{"formula": "Al3N2P", "sg": "Imm2", "xc": "PET-OMat-S (machine-learned potential)", "lowest optical phonon at the zone centre (negative if imaginary) [cm⁻¹]": 189.8}
{"formula": "InGaAlAs₃", "sg": "P3m1, No. 156", "xc": "MACE-MPA-0 (machine-learned potential)", "lowest optical phonon at the zone centre (negative if imaginary) [cm⁻¹]": 44.77}
{"formula": "Mg4N", "sg": "Pm-3m", "xc": "PBEsol", "lowest optical phonon at the zone centre (negative if imaginary) [cm⁻¹]": 206.2}
{"formula": "HfRuSi", "sg": "F-43m, No. 216", "xc": "PBEsol", "lowest optical phonon at the zone centre (negative if imaginary) [cm⁻¹]": 158.9}
{"formula": "Li2O", "sg": "Fm-3m", "case": "-1.6% biaxial strain in the (111) plane", "xc": "PBEsol", "lowest optical phonon at the zone centre (negative if imaginary) [cm⁻¹]": 443.2, "mean electronic relative permittivity": 2.951, "experimental value": "unstrained Li2O (Fm-3m): electronic permittivity = 2.68 (infrared reflectivity)"}
{"formula": "AlIn₂N₃", "sg": "P-3m1, No. 164", "xc": "LDA", "lowest optical phonon at the zone centre (negative if imaginary) [cm⁻¹]": 116.0}
{"formula": "silica", "sg": "P6₂22, No. 180", "case": "+1.5% biaxial (0001) strain at constant perpendicular cell length", "xc": "non-SCC DFTB (tight binding)", "lowest optical phonon at the zone centre (negative if imaginary) [cm⁻¹]": 67.56}
{"formula": "SC16 gallium arsenide", "sg": "Pa-3, No. 205", "xc": "LDA", "remark": "doubtful", "lowest optical phonon at the zone centre (negative if imaginary) [cm⁻¹]": 61.69}
{"formula": "Sn₃SSe₂", "sg": "Immm, No. 71", "xc": "PBEsol", "lowest optical phonon at the zone centre (negative if imaginary) [cm⁻¹]": 22.44}
{"formula": "1T-HfS2", "sg": "P-3m1", "xc": "LDA", "lowest optical phonon at the zone centre (negative if imaginary) [cm⁻¹]": 155.8}
{"formula": "GaBP₂", "sg": "P3m1, No. 156", "xc": "PET-OMat-S (machine-learned potential)", "lowest optical phonon at the zone centre (negative if imaginary) [cm⁻¹]": 125.3}
{"formula": "tungsten trisulfide", "sg": "Pm-3m, No. 221", "case": "+2.4% biaxial (111) strain at constant perpendicular cell length", "xc": "r2SCAN", "remark": "doubtful", "lowest optical phonon at the zone centre (negative if imaginary) [cm⁻¹]": -118.4}